Calculated properties

## Ta4GeC3 (P-43m)
LDA results
volume: 15.6 Å³/atom

## ordered GaSe0.5S0.5 (P3m1), P3m1-ordered, unlike-pair fraction 0%
PET-OMat-S+D3(BJ) (machine-learned potential) results
volume: 22.9 Å³/atom

## Al4N3F3 (C2), (001) biaxial strain, ε = -1%
r²SCAN results
volume: 9.5 Å³/atom

## HfZr2TiO8 (I-42m), -1% biaxial strain in the (110) plane
r²SCAN results
volume: 10.9 Å³/atom

## Fe3PtPd2 (P4/mmm)
EAM (force field) results
volume: 13.2 Å³/atom

## wurtzite GaAs (P63mc), -1% biaxial strain in the (10-10) plane
Tersoff (force field) results
volume: 22.3 Å³/atom
experiment: unstrained GaAs (F-43m): volume 22.59 Å³/atom (diffraction)

## SnZnS2 (P4/mmm)
PBE results
volume: 19.1 Å³/atom

## SrCu2N2 (P2/m), (010) biaxial strain, ε = -0.75%
PBE results
volume: 14.2 Å³/atom